Simulation summary

We ran SevenNet-0 (machine-learned potential) on Mg5HgO6 [No. 12] (remark: without LO-TO splitting) and found that its top optical phonon is 583 cm⁻¹. We ran MACE-MPA-0 (machine-learned potential) on Ni3Zn3Sn2 [No. 25] (remark: without LO-TO splitting) and found that its top optical phonon is 199 cm⁻¹. We ran GGA-PBEsol on monoclinic Na2CO3 (remark: without LO-TO splitting) and found that its top optical phonon is 1439 cm⁻¹. Measurements on Na2CO3 (C2/m) find a highest zone-centre phonon of 1425 cm⁻¹ (film, 80 K, infrared absorption). When rock-salt VO [No. 225] is calculated with PET-MAD-S 1.6 (machine-learned potential) (remark: not the ground state; without LO-TO splitting), the top optical phonon is 257 cm⁻¹. When BaSrRu2O6 [No. 44] is calculated with MACE-MPA-0 (machine-learned potential) (remark: without LO-TO splitting), the top optical phonon is 568 cm⁻¹. When tetragonal HfO2 (+4.5% [001]/[100] shear strain) is calculated with PET-OMat-S (machine-learned potential) (remark: without LO-TO splitting), the top optical phonon is 664 cm⁻¹. As measured, unstrained HfO2 (P21/c) has a highest zone-centre phonon of 773 cm⁻¹ (Raman scattering). We ran r²SCAN on ZnSc2O4 [No. 227] (remark: without LO-TO splitting) and found that its top optical phonon is 634 cm⁻¹. When MgZnAl4O8 [No. 216] is calculated with GGA-PBE (remark: without LO-TO splitting), the top optical phonon is 737 cm⁻¹. We ran SevenNet-0 (machine-learned potential) on K2ZnZrS4 [No. 216] (remark: without LO-TO splitting) and found that its top optical phonon is 457 cm⁻¹. We ran GFN1-xTB (tight binding) on a sheet of MoSe2 (uniaxially strained in-plane by +1.2%, normal to a shortest lattice vector) (remark: without LO-TO splitting) and found that its top optical phonon is 300 cm⁻¹. We ran r²SCAN on B2 CoAl [Pm-3m] (remark: without LO-TO splitting) and found that its top optical phonon is 350 cm⁻¹. When MoSSe [No. 164] ((0001) biaxial strain, ε = -3%) is calculated with MACE-MPA-0+D3(BJ) (machine-learned potential) (remark: without LO-TO splitting), the top optical phonon is 441 cm⁻¹. Experimentally, MoSSe (Janus 2H-type monolayer, P3m1) has a highest zone-centre phonon of 444 cm⁻¹ (monolayer, 10 K, Raman). When Ni2PCl [P-4m2] (+2% biaxial strain in the (001) plane) is calculated with GGA-PBE (remark: without LO-TO splitting), the top optical phonon is 466 cm⁻¹. When Sc2Fe2N3Cl3 [P-6m2] is calculated with SevenNet-l3i5 (machine-learned potential) (remark: not the ground state; without LO-TO splitting), the top optical phonon is 606 cm⁻¹. When NiAs-type MnSe [No. 194] is calculated with r²SCAN (remark: doubtful: the differences between the cells may be largely numerical noise or rounding; without LO-TO splitting), the top optical phonon is 228 cm⁻¹. We ran GGA-PBEsol on NaBS2 [No. 14] (remark: without LO-TO splitting) and found that its top optical phonon is 945 cm⁻¹.